ZrTi₂GeO₈ (#3), uniaxial strain ε = +3% along [010]
functional: DFT-LDA
remark: doubtful
hole effective mass m_h* harmonically averaged over directions: 3.126 m_0

bcc Fe (Im-3m)
functional: GGA-PBE
volume per atom: 12 A^3/atom
measured: volume 11.77 Å³/atom (300 K, diffraction)